DFT results

| crystal | symmetry | case | functional | remark | result | observed |
|---|---|---|---|---|---|---|
| CaCu6Ga2 | P4/mmm | on the lattice of CaCu6Si2 | PET-OMAD-S (machine-learned potential) | - | stiffness matrix element C44 65.16 GPa; polycrystalline Poisson's ratio ν (Hill average) 0.359; longitudinal sound speed in the polycrystalline material 4.796 km/s; shear sound speed (polycrystalline) 2.249 km/s; Debye temperature from elastic constants 314.0 K | - |
| Cd2Zn4Se3Te3 | P3m1, trigonal | - | PET-OMat-S (machine-learned potential) | - | E_f -0.54 eV per atom | - |
| CaIn2GeO6 | R3, rhombohedral | R3 configuration, 60% heteroatomic pairs | r2SCAN | - | electron band mass 0.29 m0 | - |
| NaAg2ScCl6 | R3, rhombohedral | - | PBEsol | without LO-TO splitting | highest optical phonon frequency at Γ 285 cm^-1 | - |
| BaP2O4H4 | Ccce, orthorhombic | uniaxially strained by -1% along [001] | BLYP+D3(BJ) | doubtful: it relaxed to a cell whose proportions differ from the given one's by over 8% | volume 12.3 Å3/atom | unstrained BaP2O4H4 (Ccce): volume = 13.64 Å³/atom (296 K, diffraction) |
| SrZn5Bi4 | P-3m1, trigonal | - | vdW-DF-cx | - | N(E) within ~0.2 eV of EF 0.240 states/eV per atom | - |
| TiCoC2 | P4/nmm | - | r2SCAN | - | E_f -0.26 eV per atom | - |
| LuCoAl2 | Cmcm, orthorhombic | - | PET-OMat-S (machine-learned potential) | - | volume 16.9 Å3/atom | - |
| Nb4Mo8IrRh3 | Cm | -1.5% biaxial strain in the (001) plane | PBEsol | - | volume 15.2 Å3/atom | - |
| Ga4Al4Sb5As3 | P3m1, trigonal | - | HSE06 | - | theoretical band gap 0.25 eV | - |
| Y3RhAgPdGa3 | P-6 | -0.75% uniaxial strain along [11-20] | r2SCAN | - | N(E) within ~0.2 eV of EF 0.770 states/eV per atom; strain-induced change in total energy 0.152 meV per atom; σ (uniaxial, tension positive) -0.526 GPa | - |
| InTlF6 | R-3 | on the lattice of BiTlF6 | PET-MAD-S 1.6 (machine-learned potential) | - | G_VRH 20.60 GPa; aggregate Young's modulus Y (VRH) 41.71 GPa; stiffness matrix element C11 29.76 GPa; stiffness matrix element C12 -10.52 GPa; stiffness matrix element C13 12.47 GPa; stiffness matrix element C33 82.65 GPa | - |
| PbCd4Se5 | Imm2, orthorhombic | uniaxially strained by -1.5% along [001] | r2SCAN | - | electron band mass 0.61 m0 | - |
| Pd6S | R-3m | - | r2SCAN | - | reflectance at 589 nm 62.70 %; optical constant n at 589 nm 2.445; optical constant k at λ = 589 nm 3.788; optical constant n at 193 nm 1.379; optical constant k at λ = 193 nm 1.744 | - |
| C6Br6 | P21/c, monoclinic | (100) in-plane biaxial strain of +1.5%, no out-of-plane cell relaxation | r²SCAN50 | - | theoretical smallest direct gap 6.331 eV | - |
| MgSc3O | Cmmm, orthorhombic | - | optB86b-vdW | - | N(E) within ~0.2 eV of EF 0.633 states/eV per atom | - |
| TiRh4Zn2Ge | P4/mmm, tetragonal | - | HSE06 | - | E_f -0.88 eV per atom | - |
| HfCuIr2Co2Al2 | P-4m2, tetragonal | (001) in-plane biaxial strain of -1.5% | BLYP | - | N(E) within ~0.2 eV of EF 0.407 states/eV per atom | - |
| Sc3Hf2N4 | R-3m | - | r2SCAN | - | E_f -1.88 eV per atom | - |
| SrMnP | P4/nmm, tetragonal | - | PBEsol+SOC | - | theoretical band gap 0.00 eV | - |
| In4Ga2P5As | P3m1 | +3% uniaxial strain along [1-100] | r²SCANh | - | theoretical smallest direct gap 0.846 eV | - |
| NbIr2 | C2/m, monoclinic | - | AM05 | - | N(E) within ~0.2 eV of EF 0.914 states/eV per atom | - |
| WCoCu | I4mm | - | PET-OMat-S (machine-learned potential) | - | lowest ω_opt(Γ) (< 0 if imaginary) 170.3 cm^-1 | - |
| C14H10N4 | P-1, triclinic | - | r²SCAN+D4 | doubtful: it includes the strain energy of another functional's geometry | E_f 0.06 eV per atom | - |
| SbGaN2 | P-3m1, trigonal | - | r2SCAN | - | density ρ 6.647 g/cm³; mean nearest-neighbour (NN) spacing 2.211 Å; unit-cell edge length a 3.129 Å; c lattice constant 19.41 Å; average distance from the Sb site to its 6 nearest neighbors 2.503 Å | - |
| Mg4SiGeO8 | F-43m, cubic | (001) in-plane biaxial strain of -1.5% | rigid-ion Morse (force field) | - | strain-induced change in total energy 4.202 meV per atom; average of the two in-plane principal stresses (tension taken as positive) -4.605 GPa | - |
| In4AsSb3 | I-42m, tetragonal | at the lattice parameters of Ga4AsSb3 | HSE06 | - | theoretical smallest direct gap 1.232 eV | - |
| SrPbNb4O12 | P2/m | - | optB88-vdW | doubtful: it includes the strain energy of another functional's geometry | E_f -2.95 eV per atom | - |
| Cd3BaO4 | Cmmm, orthorhombic | - | r2SCAN | - | volume 15.0 Å3/atom | - |
| Zr2MnRh | P4/mmm, tetragonal | P4/mmm configuration, 67% heteroatomic pairs | r2SCAN | - | N(E) within ~0.4 eV of EF 0.538 states/eV per atom; total energy with respect to the P4/mmm configuration with 33% unlike-atom pairs 51.75 meV per atom | - |
| Sc3InN4 | C2/c | +3% biaxial strain in the (001) plane | PBEsol | - | electron band mass 0.41 m0 | - |
| K2Li2HfTe4 | C2/m, monoclinic | - | PBEsol | - | Debye temperature from elastic constants 191.3 K | - |